| formula | symmetry | theory | atomic volume [A^3/atom] | experiment |
|---|---|---|---|---|
| AlLi₈N | P3m1, trigonal | r2SCAN | 19 | - |
| Nb₂SnCCl₂ | P3̄m1, trigonal | r2SCAN+rVV10 | 19 | - |
| PdSrLi | P6̄m2, hexagonal | r2SCAN | 24 | - |
| PtLu₂H₂Se | P6̄m2, hexagonal | r2SCAN+D3 | 15 | - |
| InHg | P3̄m1, trigonal | r2SCAN+rVV10 | 25 | InHg (R-3m): volume 24.12 Å³/atom (diffraction) |
| KGe₃TaO₉ | P6̄c2, hexagonal | r2SCAN | 15 | volume 15.25 Å³/atom (diffraction) |
| PtPaP | P3m1, trigonal | r2SCAN | 19 | - |
| PbSr₃S₄ | I4/mmm, tetragonal | r2SCAN | 27 | - |
| TaWSi4 | P4/mmm | rev-vdW-DF2 | 14 | - |
| Cu₂ZrP₂ | P3̄m1, trigonal | r2SCAN | 15 | - |
| Ag₃LiO₂ | Ibam, orthorhombic | r2SCAN | 14 | volume 14.10 Å³/atom (diffraction) |
| AgNOF₆ | R3, rhombohedral | r2SCAN+D4 | 13 | - |
| CdRb₆Br₈F₃₂ | P422, tetragonal | r2SCAN+rVV10 | 18 | - |
| Li2Mg4Hf9N14 | P-3m1 | r2SCAN | 11 | - |
| mazorite (tribarium phosphate) | - | r2SCAN | 15 | volume 14.63 Å³/atom (300 K, diffraction) |
| PaP₃ | P6₃/mmc, hexagonal | r2SCAN | 18 | - |